Simulation summary

Experimentally, Co2B (I4/mcm) has an ordered moment of 0.76 μB (tetragonal I4/mcm, for Co, magnetization). At the SOGGA11 level, dicobalt boride (I4/mcm) shows a DOS near EF (about ±0.4 eV) of 1.139 states/eV per atom, a spin polarization near EF of -46.68 % and a largest single-site spin moment (m_max) of 0.924 Bohr magnetons.
At the DFT (LDA) level, NbCr6Sn5Ge (P-6m2) shows a DOS near EF (about ±0.4 eV) of 1.218 states/eV per atom.
At the vdW-DF2 level, a neutral vacancy on the scandium sublattice (4-fold site) in Sc6RuCo (I4/mmm) (supercell of 32 atoms) shows a DOS near EF (about ±0.4 eV) of 1.263 states/eV per atom and a largest single-site spin moment (m_max) of 0.003 Bohr magnetons.
According to DFT (PBEsol), Sr2Ni2Pd4Sn (C2) has a DOS near EF (about ±0.4 eV) of 0.643 states/eV per atom, an isotropic shear modulus μ (Hill approximation) of 30.79 GPa, a Hill-averaged Young's modulus of 83.87 GPa, a max. Γ phonon freq. (computed cell) of 228.9 cm^-1, a ΔH_mix relative to Sr2Pd6Sn (C2/m) and Sr2Ni6Sn (C2/m) of 21.86 meV/atom and a Poisson's ratio (Voigt–Reuss–Hill average) of 0.362.